{"formula": "ordered Mg0.5Zn0.5SiO3", "sg": "Cm", "xc": "MACE-MPA-0 (machine-learned potential)", "average volume per atom [Å3/atom]": 10.9}
{"formula": "ordered Na0.8Li0.2Br", "sg": "I4/mmm", "case": "+0.5% uniaxial strain parallel to [001]", "xc": "r²SCAN", "average volume per atom [Å3/atom]": 25.4}
{"formula": "TiSi", "sg": "Cmmm", "xc": "GGA-PBEsol", "average volume per atom [Å3/atom]": 14.2}
{"formula": "KF", "sg": "Fm-3m", "case": "-1% uniaxial strain along [001]", "xc": "revPBE+D3(BJ)", "average volume per atom [Å3/atom]": 19.2, "experimental value": "unstrained KF (Fm-3m): volume 19.11 Å³/atom (diffraction)"}
{"formula": "YLuSi2O7", "sg": "C2", "xc": "MACE-MPA-0+D3(BJ) (machine-learned potential)", "average volume per atom [Å3/atom]": 12.8}
{"formula": "C40 TaSi2", "sg": "P6222", "xc": "PET-OMAD-S (machine-learned potential)", "average volume per atom [Å3/atom]": 14.3, "experimental value": "volume 14.47 Å³/atom (diffraction)"}
{"formula": "AlBN2", "sg": "Pmma", "case": "at 3 gigapascals", "xc": "rev-vdW-DF2", "average volume per atom [Å3/atom]": 10.7}
{"formula": "ordered Sr0.5Ca0.5ZrO3", "sg": "P4/mmm", "xc": "GGA-PBEsol", "average volume per atom [Å3/atom]": 14.0}